DFT results

CuPt-ordered InP0.5As0.5, (11-20) slab, 8.4 Å film; LDA+SOC; E_vac − E_CBM 4.31 eV
cubic ordered CdSe0.25S0.75 [Pm-3m]; revPBE (remark: doubtful); DOS within ~0.4 eV of EF 0.078 states/eV per atom
orthorhombic BaSi [Cmcm]; MACE-MPA-0 (machine-learned potential); volume per atom 31.6 Å3/atom; vs measured: volume = 30.97 Å³/atom (diffraction)
monoclinic Ga2Al2GeO8 [C2/m]; r2SCAN meta-GGA; calculated max. energy gap near EF 3.785 eV; calculated E_gap (HOMO-LUMO) 3.785 eV
K2ClBr [R-3m], (11-20) surface, 9.0 Å film; HSE06@PBE; E_vac − E_VBM 6.58 eV
defect chalcopyrite HgIn2Te4 [I-4], Zr_In center (site 1 of 2), 10% Zr; r2SCAN meta-GGA; lattice constant a 6.394 Å; lattice parameter c 12.56 Å; average distance from the dopant site to its 4 nearest neighbors 2.778 Å; relative change in volume per atom 1.091 %
Si4Ge3C [P-43m]; WC; DOS within ~0.4 eV of EF 0.105 states/eV per atom
AuCu3-type YSn3 [Pm-3m], Hf_Y center, 25% Hf; r2SCAN meta-GGA; lattice constant a 4.667 Å; average distance from the dopant site to its 12 nearest neighbors 3.238 Å; relative change in volume per atom -1.896 %
PbCdTe2 [R-3m], (11-20) surface, 6.6 Å film; DFT (PBEsol); E_vac − E_CBM 4.56 eV
monoclinic ZrGeSi4N8 [Pm]; PET-OMAD-S (machine-learned potential); Debye temperature from elastic constants 575.6 K
trigonal Mg3Li2Au [P-3m1], V_Mg (q = 0) center (8-fold site), 36-atom cell; DFT (PBEsol); DOS within ~0.4 eV of EF 0.371 states/eV per atom
monoclinic TiSi2O6 [C2], Ag_Ti center, 1 in 4; r2SCAN+D3(BJ)-ATM; net μ_spin per cell 1 μB; maximum site-projected spin moment 0.176 μB
trigonal In3GaSe2S2 [P3m1], S_Se (q = 0) center (site 2 of 2), 32-atom cell, from the pure elements; PET-MAD-S 1.6 (machine-learned potential) (remark: doubtful: it includes the strain energy of another functional's geometry); formation enthalpy -0.20 eV
Ba3Al3SiGe2 [R32], Zn substituting for Si, 1 in 4; rev-vdW-DF2; DOS within ~0.4 eV of EF 0.493 states/eV per atom
tetragonal ordered Sn0.5Ge0.5S2 [I-4]; PET-OMat-S (machine-learned potential); Voigt–Reuss–Hill shear modulus 9.30 GPa; Young's modulus (Voigt–Reuss–Hill average) 22.90 GPa; C11 27.62 GPa; C12 -0.97 GPa; C13 14.41 GPa; C33 25.98 GPa
orthorhombic CsPbBr3; DFT (PBEsol); volume per atom 36.7 Å3/atom; vs measured: volume = 39.83 Å³/atom (diffraction)
monoclinic MoReS4 [C2/m]; r2SCAN+D3(BJ)-ATM (remark: doubtful: it includes the strain energy of another functional's geometry); formation energy per atom -0.75 eV/atom
tetragonal Cu2InGaS4 [I-4], Pb_Cu center (site 1 of 2), 1 in 8; PET-OMat-S+D3(BJ) (machine-learned potential); energy of substitution 1.53 eV
Al4P3As [Cm], (010) surface, 9.8 Å film; PW91; E_vac − E_CBM 4.48 eV
InGaSe2 [R3m]; PBE+D3(BJ); mh* (harmonic average over directions) 0.119 mₑ; Voigt–Reuss–Hill shear modulus 16.94 GPa; Young's modulus (Voigt–Reuss–Hill average) 42.53 GPa; C11 75.71 GPa; C12 21.60 GPa
tetragonal K3BaSe2Cl [P4/mmm], K_i (q = 0) center, 28-atom cell, from the pure elements; PET-OMat-S (machine-learned potential); formation enthalpy 0.82 eV
rhombohedral Ni6MnO8 [R-3m], Mn_Ni (q = 0) center (site 2 of 2), 30-atom cell; PBEsol+U; maximum site-projected spin moment 4.424 μB
hexagonal InAlO3 [P63/mmc], (10-10) slab, 5.6 Å film; DFT (PBEsol); E_vac − E_CBM 4.53 eV
Ga3PAs2 [Imm2]; HSE03; calculated Eg (direct) 1.676 eV